Calculated properties

PBEsol run on CaSSe4 in Cmcm finished: lowest Γ-point phonon frequency excluding acoustic modes (imaginary reported as negative) = -25.53 1/cm
vdW-DF2 run on AsAlNSb in R3m, constrained to the InAlNSb lattice finished: N(E) within ~0.2 eV of E_F = 0.444 states/eV per atom
HSE06@PBE run on GaAlN2 in P4/mmm, at 5 GPa finished: calculated minimum direct band gap = 3.638 eV
PBEsol run on AlGaP2 in R3m finished: mass density = 3.250 g/cm³, average nearest-neighbour interatomic distance = 2.360 Å, lattice parameter a = 3.856 Å, unit cell dimension c = 18.89 Å, average distance from the Al site to its 4 nearest neighbors = 2.361 Å
PBE run on hcp Tc in P63/mmc finished: V/N = 14 Å³ per atom; vs experiment: volume 14.30 Å³/atom (diffraction)
PBEsol run on antifluorite Rb2Te finished: Hill-averaged Poisson ratio = 0.306, polycrystalline longitudinal sound velocity = 2.479 km s⁻¹, transverse sound velocity v_t of the polycrystalline aggregate = 1.311 km s⁻¹, Debye temperature from elastic constants = 118.4 K
PBE0@PBE run on antifluorite Rb2S in Fm-3m, +1.6% biaxial strain in the (001) plane, other dimensions held finished: calculated band-gap energy = 3.7 eV
PBE run on LaAuGe in P63mc, +0.75% biaxial strain in the (0001) plane finished: ΔE vs. the undeformed cell = 1.359 meV atom⁻¹, average in-plane stress (σ_xx + σ_yy)/2 (tensile > 0) = 1.209 GPa
r²SCAN+D3(BJ) run on rock-salt NaF in Fm-3m finished: V/N = 12 Å³ per atom; vs experiment: volume 12.44 Å³/atom (303 K, diffraction)
LDA run on ScCu2Si2 in I4/mmm finished: N(E) within ~0.2 eV of E_F = 0.226 states/eV per atom
MEAM (force field) run on L11 PtCu in R-3m, +3% biaxial strain parallel to (0001) finished: V/N = 14 Å³ per atom
PBEsol+SOC run on InP, 2 GPa finished: V/N = 25 Å³ per atom; vs experiment: InP (F-43m) at ambient pressure: volume 25.03 Å³/atom (diffraction)